HSE06 run on TeOBr2I2 (#12), cell parameters taken from WOBr2I2 finished: calculated band gap = 0.00 eV
HISS run on Cd4Hg2S3TeSe2 (#8), -3.6% equibiaxial strain in (001), other strain components zero finished: calculated band gap = 1.08 eV
HSE06 run on chalcopyrite magnesium silicon nitride finished: calculated band gap = 4.79 eV [measured: MgSiN2 (wurtzite-type superstructure, orthorhombic, Pna21): band gap = 5.6 eV (powder, X-ray absorption and emission spectroscopy)]
N12 run on Mg2Zn3Al (R-3m), -1.6% biaxial strain in the (0001) plane finished: calculated band gap = 0.00 eV
PBEsol run on Ba2NiHg (#160) finished: calculated band gap = 0.00 eV
HSE06 run on SrGaN (#129), [100] axis strained uniaxially by -3% finished: calculated band gap = 0.00 eV
HSE06 run on Cd5SSeTe3 (#160), [0001] axis strained by +1.6%, remaining dimensions unchanged finished: calculated band gap = 0.91 eV
r²SCAN run on Ti2MoAlN2 (#44) finished: calculated band gap = 0.00 eV
HISS run on BaSr2BPO3 (#186) finished: calculated band gap = 3.40 eV
LDA run on MgH4O2Br2 (#12) finished: calculated band gap = 4.19 eV
r2SCAN0 run on Sr2LuSbO6 (#12), cell parameters taken from Sr2LuBiO6 finished: calculated band gap = 6.10 eV
HISS run on Nb3VP4 (#156) finished: calculated band gap = 0.00 eV
HSEsol run on TaTiMoRh (#99) finished: calculated band gap = 0.00 eV
BEEF-vdW run on Sr2MoWO6 (P-1) finished: calculated band gap = 0.00 eV
LDA run on K3OCl (#127), cell parameters taken from K3OBr finished: calculated band gap = 0.82 eV
r²SCAN run on AuAlS2 (#13), [001] axis strained uniaxially by +2.25% finished: calculated band gap = 1.10 eV